Calculated properties

compound; space group; case; experiment; theory; remark; result
Cs2AgCl7; C2/m; Vac_Cl (q = 0) defect (4-fold site), supercell of 30 atoms; -; GGA-PBEsol; -; "computed maximum bandgap in the neighbourhood of the Fermi energy 0.847 eV; computed occupied-unoccupied gap 0.000 eV"
MgTiSiO5; P1; Bi_Mg defect (site 2 of 2), sublattice concentration 1/4; -; HSE06; -; "computed maximum bandgap in the neighbourhood of the Fermi energy 3.377 eV; computed occupied-unoccupied gap 0.550 eV; total magnetic moment per cell 1 μB; maximum spin magnetic moment on a single atom 0.838 μB"
2H-MoTe2; P63/mmc; -; band gap 1.0 eV (2H); HSE06; -; "computed maximum bandgap in the neighbourhood of the Fermi energy 1.189 eV; computed occupied-unoccupied gap 1.189 eV"
CdZn2SSe2; I-4m2; P_Se defect, sublattice concentration 1/10; -; HSE06; -; "computed maximum bandgap in the neighbourhood of the Fermi energy 1.223 eV; computed occupied-unoccupied gap 0.704 eV; total magnetic moment per cell 1 μB; maximum spin magnetic moment on a single atom 0.342 μB"
ZnSi34C35; R3; -; -; HSE06; -; "computed maximum bandgap in the neighbourhood of the Fermi energy 1.953 eV; computed occupied-unoccupied gap 0.419 eV; maximum spin magnetic moment on a single atom 0.300 μB"
CaGe2O5; Pbam; vanadium-for-germanium substitution (6-fold site), sublattice concentration 1/8; -; r²SCAN; -; "computed maximum bandgap in the neighbourhood of the Fermi energy 1.437 eV; computed occupied-unoccupied gap 1.290 eV"
cubic double perovskite Sr2AlTaO6; -; Au_Ta defect, sublattice concentration 1/4; -; HSEsol; -; "computed maximum bandgap in the neighbourhood of the Fermi energy 3.431 eV; computed occupied-unoccupied gap 3.431 eV"
Ga3AlTeSe3; P3m1; neutral Se vacancy (site 1 of 6), 64-atom cell; -; DD-r2SCANH; doubtful: the cell, or its vacuum, may be too small for this result; "computed maximum bandgap in the neighbourhood of the Fermi energy 1.610 eV; computed occupied-unoccupied gap 1.610 eV"
MgCd2Zn4O7; Cm; neutral Zn-on-Cd antisite (site 1 of 2), 42-atom cell; -; DSH; -; "computed maximum bandgap in the neighbourhood of the Fermi energy 3.148 eV; computed occupied-unoccupied gap 3.148 eV"
Sr2OTe; P4/nmm; -; -; r2SCAN+rVV10; -; "computed maximum bandgap in the neighbourhood of the Fermi energy 2.352 eV; computed occupied-unoccupied gap 2.352 eV"
LiNbO3-type ZnGeO3; R3c; Au_Zn defect, sublattice concentration 1/8; -; HSE06; -; "computed maximum bandgap in the neighbourhood of the Fermi energy 2.021 eV; computed occupied-unoccupied gap 2.021 eV; total magnetic moment per cell 1 μB; maximum spin magnetic moment on a single atom 0.571 μB"
zircon-type ZrSiO4; -; -; band gap 6.5 eV (body-centred tetragonal, approximate); B3PW91; -; "computed maximum bandgap in the neighbourhood of the Fermi energy 6.710 eV; computed occupied-unoccupied gap 6.710 eV"
Ga3Al4P2As5; R3m; Sn_As defect (site 1 of 5), sublattice concentration 1/15; -; HSE06; -; "computed maximum bandgap in the neighbourhood of the Fermi energy 0.927 eV; computed occupied-unoccupied gap 0.000 eV"
Ba2NH; P-3m1; S substituting for N, 1 in 9; -; HSE06; -; "computed maximum bandgap in the neighbourhood of the Fermi energy 2.355 eV; computed occupied-unoccupied gap 0.000 eV"
BaHfS3; Cmmm; -; -; HSE06; -; "computed maximum bandgap in the neighbourhood of the Fermi energy 1.613 eV; computed occupied-unoccupied gap 1.613 eV"
Fr2ZnSe2; Ibam; Ga_Zn defect, sublattice concentration 1/6; -; HSE06; -; "computed maximum bandgap in the neighbourhood of the Fermi energy 1.928 eV; computed occupied-unoccupied gap 0.238 eV; total magnetic moment per cell 1 μB; maximum spin magnetic moment on a single atom 0.230 μB"